[MACE-MPA-0 (machine-learned potential)] MgTa2S6 [Imm2]: min. optical phonon freq. at Γ (imag. as negative) = -46.94 1/cm
[HSE06] ilmenite-type lithium niobate [R-3], biaxial ε∥ = -1%, (11-20) plane: min. optical phonon freq. at Γ (imag. as negative) = 173.6 1/cm
[HSE06] Mo3Rh2Pt [P4/mmm]: E_form = -0.25 eV/atom
[PBEsol] ordered CdS0.2Se0.8 [I-4m2]: bulk modulus = 54 GPa
[HSE06] CASN [P21]: a = 5.645 Å, cell length b = 5.035 Å, unit cell dimension c = 5.662 Å, calculated density = 3.257 g cm⁻³, mean NN distance = 1.867 Å, cell angle beta (conventional cell) = 119.6 degrees; vs measured: CaAlSiN3 (Cmc21): density = 3.26 g/cm³ (Eu2+-activated phosphor)
[PBEsol] WTiSi3C5 [P3m1]: E_form = 0.06 eV/atom
[HSE06] InGa3As3Sb [Pm] (remark: without LO-TO splitting): ω_max(Γ) = 251 1/cm
[DD-r2SCANH] silica [P21/c]: calculated min. direct gap = 10.46 eV; vs measured: SiO2 (P42/mnm): optical gap = 8.75 eV (single crystal, 290 K, optical absorption threshold)
[PBEsol] Ca2Pt3Au3Al4 [Cmmm] (remark: doubtful: the cell and its end members may not have kept one structure): enthalpy of mixing ΔH_mix from the P6/mmm end members CaPt3Al2 and CaAu3Al2 = 21.97 meV atom⁻¹
[LDA] ordered MgS0.5Te0.5 [R3m], biaxial ε∥ = +4.5%, (0001) plane: calculated min. direct gap = 1.449 eV
[rVV10] Zn2SCl2 [P-3m1]: mean atomic volume = 19.8 Å³ per atom
[PBEsol] scheelite-type barium tungstate: min. optical phonon freq. at Γ (imag. as negative) = 58.70 1/cm, relative permittivity εr (electronic contribution, averaged over directions) = 3.548, mean long-wavelength refractive index = 1.884, birefringence n∥ − n⊥ relative to the optic axis = 0.003; vs measured: refractive index = 1.84